DFT results

Within PBE+D3, the (10-10) surface plane of 2H-AlP (t_film = 6.7 Å) is found to have a calculated Eg (direct) of 2.266 eV. In experiments on bulk AlP (F-43m), the smallest direct gap is 3.55 eV (300 K).

The (110) surface of YScInN3 (I4mm) (9.4 Å film) was studied in r²SCAN, where its calculated Eg (direct) equals 1.210 eV.

The (100) surface plane of body-centered tetragonal ZnO (t_film = 5.5 Å) was studied in PBEsol, where its calculated Eg (direct) equals 1.384 eV. Experiment gives bulk ZnO (P63mc) a band gap of 3.4 eV (0 K).

The (100) surface plane of ordered Sn0.5Ge0.5O2 (P-421m) (t_film = 4.6 Å) was studied in optB88-vdW, where its calculated Eg (direct) equals 2.343 eV.

Al1 As3 In2 (I-4m2) was studied in HSE06@PBE, where its calculated Eg (direct) equals 0.983 eV.

Within HSE06@PBE, the (111) surface of CaF2 (Fm-3m) (15.9 Å film) is found to have a calculated Eg (direct) of 8.908 eV. In experiments on bulk CaF2 (Fm-3m), the smallest direct gap is 12.1 eV (far-UV reflectance).

Within PBE, Bi1 Sb1 (R3m) (remark: doubtful: the gap is so narrow that the bands may be crossed or inverted) is found to have a calculated Eg (direct) of 0.381 eV.

A two-dimensional crystal of Cl1 Re3 Se4 (P-1) (2-layer) was studied in PBE+D3(BJ), where its calculated Eg (direct) equals 1.260 eV.

Within HSE06, the (0001) surface of β-Si3N4 (P63/m) (4.4 Å film) is found to have a calculated Eg (direct) of 2.671 eV. Experimentally, bulk Si3N4 (Fd-3m) has a band gap of 5.05 eV.

Within r2SCAN+rVV10, the (0001) surface plane of O3 Y2 (R-3c) (t_film = 7.6 Å) is found to have a calculated Eg (direct) of 3.548 eV. Experiment gives bulk O3 Y2 (cubic, Ia-3) a band gap of 5.6 eV.

Within HSE06@PBE, the (110) surface plane of zircon-type ZrSiO4 (t_film = 4.6 Å) is found to have a calculated Eg (direct) of 6.062 eV.

The (010) surface plane of Al1 In1 N4 Sc2 (Cm) (t_film = 6.3 Å) was studied in PBEsol, where its calculated Eg (direct) equals 0.966 eV.

Within HSE06, the (110) surface of Pb2SnSe2Te (I4/mmm) (12.2 Å film) (remark: doubtful: the step to a band edge, which was taken from another method's bands, may not hold here) is found to have a calculated Eg (direct) of 0.571 eV.

Within r²SCAN, the (110) surface plane of Al1 Sb1 (t_film = 8.8 Å) is found to have a calculated Eg (direct) of 1.579 eV. In the lab, bulk Al1 Sb1 (zincblende, F-43m) shows a smallest direct gap of 2.22 eV (298 K, electroreflectance).

The (100) surface plane of insoluble anhydrite (CaSO4) (t_film = 3.5 Å) was studied in PBE0@PBE, where its calculated Eg (direct) equals 7.610 eV.

Within vdW-DF-C09, the (001) surface plane of baddeleyite-type TaNO (t_film = 7.7 Å) is found to have a calculated Eg (direct) of 1.904 eV. Measurements on bulk TaNO (P21/c) find a smallest direct gap of 2.67 eV (powder, optical).